formula & symmetry & case & observed & method & remark & result \\
\hline
LaRuIrAsP & C222 & - & - & DFT-LDA & doubtful: it includes the strain energy of another functional's geometry & energy relative to the C2221 order 7.437 meV/atom \\
MnSn2 & I4/mcm & +2.4% biaxial strain in the (110) plane, other dimensions held & - & PET-OMat-S (machine-learned potential) & - & energy relative to the unstrained cell 12.04 meV/atom; mean in-plane stress, positive in tension 3.697 GPa \\
GeP2O6F2 & #147 & same cell size and shape as SnP2O6F2 & - & DFT-LDA & - & mean electron effective mass 1.33 electron masses \\
PbNb2O6 & #51 & - & - & GGA-PBEsol & - & hole mass (harmonic mean over directions) 1.353 m_e; median energy of the optical transitions 5.118 eV \\
AgHF2 & #194 & +0.8% (0001) biaxial strain & - & HSE & - & strain normal to the (0001) plane -0.943 % \\
ordered Cu2Zn0.5Hg0.5GeSSe3 & #8 & +1.5% (001) biaxial strain & - & GAM & - & energy relative to the unstrained cell 2.660 meV/atom; mean in-plane stress, positive in tension 1.319 GPa \\
ordered Ta0.5Nb1.5RuSi2 & #8 & - & - & r²SCAN & - & calculated band gap 0.00 eV \\
CaIn2I4 & #12 & - & - & HSEsol & - & calculated smallest direct gap 2.946 eV \\
SrMg2P2 & #139 & same cell size and shape as BaMg2P2 & - & HSE & - & calculated smallest direct gap 2.022 eV; hole mass (harmonic mean over directions) 0.498 m_e \\
Li2CdSiTe4 & #121 & - & - & PBEsol+D3(BJ) & - & calculated smallest direct gap 1.394 eV \\
CrAl & #227 & - & - & HISS & - & largest spin moment on one atom 3.898 μB \\
SiN2 & Pa-3 & - & - & HSE06+BSE & - & refractive index at 589 nm with excitons 2.334 \\
VNbWRu3 & P4mm & +0.8% biaxial strain in the (001) plane & - & r²SCAN & - & strain normal to the (001) plane -0.822 % \\
CaAu5Ga2 & #71 & - & - & GGA-PBEsol & - & volume 18.9 Å³ per atom \\
Rb3Cs3Cd6AsP5 & #157 & under uniaxial strain of -2.25% in the [1-100] direction & - & PET-OMAD-S (machine-learned potential) & - & energy relative to the unstrained cell 3.218 meV/atom; uniaxial stress, positive in tension -1.498 GPa \\
Ti2SnO & P63/mmc & - & - & AM05 & - & volume 14.3 Å³ per atom \\
Y2AlBN4 & #187 & - & - & HSE & - & calculated band gap 0.00 eV \\
C20H17N3O3 & #1 & - & volume = 10.45 Å³/atom (293 K, diffraction) & MACE-MPA-0+D3(BJ) (machine-learned potential) & - & volume 10.2 Å³ per atom \\
TiOF & #92 & same cell size and shape as VOF & - & GGA-PBEsol & - & net magnetic moment 0.33 μB per atom \\
Au7Cu2In2 & Immm & +3% biaxial strain in the (001) plane, other dimensions held & - & r²SCAN & doubtful & energy relative to the unstrained cell 23.29 meV/atom \\
MnP-type MoAs & Pnma & - & - & r²SCAN+rVV10 & - & density of states within about 0.2 eV of the Fermi level 0.524 states/eV per atom \\
FePt2Co & Pmmm & - & - & PET-OMat-S (machine-learned potential) & - & lowest optical phonon at the zone centre (negative if imaginary) 95.96 cm⁻¹ \\
hexagonal LiO & P63/mmc & +0.75% uniaxial strain along [1-100] & - & GGA-PBEsol & doubtful & hole mass (harmonic mean over directions) 2.462 m_e \\
MnP-type IrSi & - & +1.5% (001) biaxial strain & - & r²SCAN & - & longest distance from Ir to its first shell of neighbours 2.588 Å; strain normal to the (001) plane -1.230 % \\
Mg5Ni6Al & #71 & same cell size and shape as Mg5Pt6Al & - & MACE-MPA-0 (machine-learned potential) & - & bulk modulus 45 GPa \\
Mg3GaSn4 & #47 & -0.5% (001) biaxial strain & - & r²SCAN & - & longest distance from Ga to its first shell of neighbours 3.236 Å \\
HfTa3C3Si & R3m & - & - & MACE-MPA-0 (machine-learned potential) & - & elastic constant C44 63.86 GPa; Poisson's ratio (Hill average) 0.321; longitudinal speed of sound in a polycrystal 5.241 km/s; transverse speed of sound in a polycrystal 2.693 km/s; elastic Debye temperature 382.4 K \\
PS3F & #7 & - & - & revPBE0 & - & calculated band gap 4.12 eV \\
Nb3Co3Pt2 & #25 & - & - & HSE & doubtful: it includes the strain energy of another functional's geometry & formation energy -0.35 eV per atom \\
YIr2In & P63/mmc & - & - & r²SCAN & doubtful: the average over energy may be far from the value at the Fermi level itself, and can even change the other way & density of states within about 0.2 eV of the Fermi level 0.938 states/eV per atom \\
TiMo2Mn & #216 & - & - & vdW-DF3-opt1 & - & density of states within about 0.2 eV of the Fermi level 0.723 states/eV per atom; mean Fermi velocity 4.099 10⁵ m/s \\
M-Nb2O5 & #139 & under uniaxial strain of +2% in the [110] direction, other dimensions fixed & - & r²SCAN+SOC & - & energy relative to the unstrained cell 5.241 meV/atom; uniaxial stress, positive in tension 5.549 GPa \\